DFT results

With r2SCAN meta-GGA, we obtain for ordered Hf0.25Ti0.75C in C2/m a cell volume per atom of 10.8 Å^3/atom.
With DFT-LDA, we obtain for Zr9W4B in P63/mmc a cell volume per atom of 18.8 Å^3/atom.
Experimentally, ScVO4 (I41/amd) has a volume of 11.72 Å³/atom (diffraction). Calculations on ScVO4 in Cmcm with HSE06 hybrid DFT yield a cell volume per atom of 13.1 Å^3/atom.
With r2SCAN meta-GGA, we obtain for GaLa2Zn7 in P-4m2 a cell volume per atom of 19.4 Å^3/atom.
With r2SCAN+rVV10, we obtain for CuNbTe2 in Pm (no spin) a cell volume per atom of 23.0 Å^3/atom.
When Ti5Ga4 (P63/mcm) is measured, the volume is 16.21 Å³/atom (diffraction). Calculations on Ti5Ga4 in P63/mcm with r2SCAN meta-GGA yield a cell volume per atom of 16.0 Å^3/atom.
With r2SCAN+U, we obtain for MnO6Si2Zn in P2_1/c a cell volume per atom of 11.0 Å^3/atom.
Calculations on Ga16Ge8N32SnZn7 in I-42m with r2SCANh yield a cell volume per atom of 11.5 Å^3/atom.